CeMnSi (P4/nmm): theory against experiment

Lattice constant c
- calculated, r2SCAN: 6.435 Å
- calculated, PBEsol: 6.39 Å
- expt.: 7.285 Å
- expt.: 7.329 Å (powder X-ray diffraction)
- expt.: 7.312 Å (powder diffraction)

Lattice constant a
- calculated, r2SCAN: 4.15 Å
- calculated, PBEsol: 4.095 Å
- expt.: 4.125 Å
- expt.: 4.135 Å (powder diffraction)